Simulation summary

Within DFT (PBEsol), monoclinic CrMoN2 (space group Cm, #8) (on the lattice of CrNbN2) is found to have a calculated band gap of 0.00 eV. As measured, unstrained Al2O3 (hR10, R-3c) has a band gap of 8.7 eV (ceramic, >99% purity). Within DD-r²SCANH, theta-alumina (+2.25% shear strain between [100] and [010]) is found to have a calculated direct band gap of 8.757 eV. Within DFT-LDA, CrMn2Br6 (space group C2/m) is found to have a net spin moment of 1.55 Bohr magnetons per atom. Pt2CuAl (space group P2/m) (+2% uniaxial strain along [001]) was studied in DFT (PBEsol), where its average volume per atom equals 14.1 Å^3/atom. Within SOGGA, Ba2IrCuZn4 (space group Amm2) is found to have a calculated band gap of 0.00 eV. Within DFT (PBEsol), orthorhombic CaFeNiSi2 (space group F222, #22) is found to have a N(E) within ~0.4 eV of E_F of 0.578 states/eV per atom and an energy relative to the I-4m2 ordering of -3.739 meV per atom. orthorhombic SO2 (sulfur dioxide) (space group Aea2, #41) (at 2 GPa) was studied in HSE06+D3, where its calculated band gap equals 4.09 eV. Within DD-r²SCANH, C7H6ClNO2 (space group P-1) (at 6 GPa) is found to have a calculated band gap of 5.50 eV. Within DFT-LDA, C20H10N2 (space group P-1) (at 6 GPa) is found to have an electron effective mass of 1.83 m₀. Within Stillinger-Weber (force field), hexagonal HgCdTe2 (space group P6_3mc, #186) is found to have a Hill-averaged shear modulus G_H of 17.09 GPa, a Hill Young's modulus E_H of 45.20 GPa, a single-crystal elastic constant C11 of 66.60 GPa, a single-crystal elastic constant C12 of 31.96 GPa, a single-crystal elastic constant C13 of 28.82 GPa and a single-crystal elastic constant C33 of 69.60 GPa. rhombohedral Mn2Fe3Ni3 (space group R-3m, #166) was studied in MEAM (force field), where its Hill-averaged shear modulus G_H equals 58.21 GPa, its Hill Young's modulus E_H equals 156.6 GPa, its single-crystal elastic constant C11 equals 271.4 GPa, its single-crystal elastic constant C12 equals 129.5 GPa, its single-crystal elastic constant C13 equals 111.2 GPa and its single-crystal elastic constant C33 equals 271.6 GPa. Experimentally, YPo (Fm-3m) has a volume of 30.53 Å³/atom (diffraction). cubic YPo (space group Fm-3m, #225) was studied in HSE06 hybrid DFT, where its average volume per atom equals 31.3 Å^3/atom. trigonal Cs2ReF6 (cesium hexafluororhenate(IV)) (space group P-3m1, #164) (+1.5% biaxial strain in the (0001) plane, other dimensions held) was studied in HSE06 hybrid DFT, where its calculated band gap equals 4.24 eV. tetragonal Sr4ZnCdSi4O2S12 (space group P-4, #81) (+3% uniaxial strain along [100]) was studied in r²SCAN+D3(BJ)-ATM, where its average volume per atom equals 22.9 Å^3/atom. Within r2SCAN meta-GGA, C3Si5 (space group Pmm2) is found to have an E_form of 0.50 eV/atom. orthorhombic YWO4 (space group Cmmm, #65) (+3% biaxial strain in the (010) plane, other dimensions held) was studied in r2SCAN meta-GGA, where its average nearest-neighbor distance equals 2.034 Å, its smallest first-neighbour distance of tungsten equals 1.921 Å and its largest W–ligand distance in the first coordination shell equals 2.081 Å.